Calculated properties

crystal, space group, case, method, bulk modulus [GPa], measured
Sc3TiN4, Pm-3m, -, WC, 232, -
rock-salt SnS, Fm-3m, on the lattice of SnSe, GGA-PBE, 34, "unstrained SnS (Pnma): bulk modulus = 38.68 GPa (polycrystal, 97% dense, ultrasonic speeds)"